DFT (PBEsol) predicts that Mo₂Si₃ in P4̄c2 has a cell volume per atom of 15.1 Å³/atom.

MACE-MPA-0 (machine-learned potential) gives Hf₅Te₆Se₂ in C2/m a cell volume per atom of 28.3 Å³/atom.

PET-MAD-S 1.6 (machine-learned potential) predicts that Rh₇Al in Fm3̄m ((001) biaxial strain, ε = -0.75%) has a cell volume per atom of 13.5 Å³/atom.

r2SCAN meta-GGA predicts that Al3Sb2As in Cmcm has a cell volume per atom of 21.6 Å³/atom.

MACE-MPA-0 (machine-learned potential) gives Zr₂TiV₆Mn₃ in Immm (-1% uniaxial strain parallel to [001]) a cell volume per atom of 14.2 Å³/atom.

MACE-MPA-0 (machine-learned potential) gives In₅GaN₃As₃ in P3m1 (at a pressure of 20 GPa) a cell volume per atom of 15.2 Å³/atom.

HISS gives Hf3AlAs in Cmcm a cell volume per atom of 20.8 Å³/atom.

r2SCAN meta-GGA predicts that AgRa₂ReO₆ in Fm3̄m has a cell volume per atom of 15.6 Å³/atom.

DFT (PBEsol) predicts that Se in Pm3̄m (at a pressure of 1.5 GPa) has a cell volume per atom of 21.2 Å³/atom. In the lab, Se (P21/c) at ambient pressure shows a volume of 28.47 Å³/atom (173 K, diffraction).

rev-vdW-DF2 predicts that TeO₂ in C2 has a cell volume per atom of 15.1 Å³/atom. When TeO2 (P41212) is measured, the volume is 14.70 Å³/atom (diffraction).

PET-MAD-S 1.6 (machine-learned potential) gives ordered Sn₀.₂Ge₀.₈Se in Immm a cell volume per atom of 23.4 Å³/atom.

PET-OMat-S (machine-learned potential) predicts that ordered Ga₀.₇₅Al₀.₂₅P₀.₂₅As₀.₇₅ in Pmm2 (+1.5% uniaxial strain parallel to [100]) has a cell volume per atom of 23.2 Å³/atom.

r2SCAN meta-GGA gives CuCo₅ in Cmmm ((100) biaxial strain, ε = +2.25%) a cell volume per atom of 11.1 Å³/atom.

vdW-DF-C09 predicts that Ba2SrHf3O9 in Cmmm has a cell volume per atom of 14.3 Å³/atom.

PET-OMat-S+D3(BJ) (machine-learned potential) gives RbLiSe in P4/nmm (+1.2% uniaxial strain parallel to [100]) a cell volume per atom of 25.6 Å³/atom.

PET-OMat-S (machine-learned potential) predicts that MoCo₂Ti in I4/mmm has a cell volume per atom of 13.0 Å³/atom.